We ran r2SCAN, without spin-orbit coupling, over all directions on Sc2Ge2O7 (space group Fd-3m) and found that its electron effective mass m* is 2.39 m_0.
When spinel In₂MgS₄ is calculated with HSE06 with spin-orbit coupling where it matters, over all directions, the electron effective mass m* is 0.40 m_0.
We ran r2SCAN+rVV10, without spin-orbit coupling, over all directions on Mo₂O₈Zr (space group P3̄1c, trigonal) and found that its electron effective mass m* is 1.02 m_0.
We ran r2SCAN+rVV10, without spin-orbit coupling, over all directions on Cl₆IrTl₃ (space group P2₁/c, monoclinic) and found that its electron effective mass m* is 0.79 m_0.
When ZnGaAsS (space group R3m) is calculated with HSE06 with spin-orbit coupling where it matters, over all directions, the electron effective mass m* is 0.14 m_0.
We ran HSE06 with spin-orbit coupling where it matters, over all directions on AsFSrZn (space group P4/nmm, tetragonal) and found that its electron effective mass m* is 0.25 m_0.
When K2Nb3Cl9 (space group C2/m) is calculated with r2SCAN, the electron effective mass m* is 31.79 m_0.
We ran r2SCAN on scheelite GeHfO₄ and found that its electron effective mass m* is 0.91 m_0.
We ran HSE06 with spin-orbit coupling where it matters, over all directions on Cl₅Sb (space group P6₃/mmc, hexagonal) and found that its electron effective mass m* is 0.48 m_0.
We ran r2SCAN, without spin-orbit coupling, over all directions on YAG (Al₅O₁₂Y₃) (space group Ia3̄d, cubic) and found that its electron effective mass m* is 1.13 m_0.
We ran r2SCAN, without spin-orbit coupling, over all directions on wurtzite GaN and found that its electron effective mass m* is 0.19 m_0. Measurements on GaN (P63mc) find an electron mass of 0.22 m_e (300 K, experimental literature value).
We ran r2SCAN, without spin-orbit coupling, over all directions on Sr3P2O2S6 (space group P-3m1) and found that its electron effective mass m* is 0.55 m_0.
We ran r2SCAN+rVV10, without spin-orbit coupling, over all directions on Al₅As₃S₃ (space group Pmm2, orthorhombic) and found that its electron effective mass m* is 0.38 m_0.
When Au₂BaGeSe₄ (space group C222₁, orthorhombic) (carriers: electrons) is calculated with HSE06 with spin-orbit coupling where it matters, over all directions, the electron effective mass m* is 0.50 m_0.
When GaAl4Sb5 (space group Imm2) is calculated with r2SCAN, the electron effective mass m* is 0.22 m_0.
When chalcopyrite BeSiAs2 (space group I-42d) is calculated with HSE06 with spin-orbit coupling where it matters, over all directions, the electron effective mass m* is 0.36 m_0.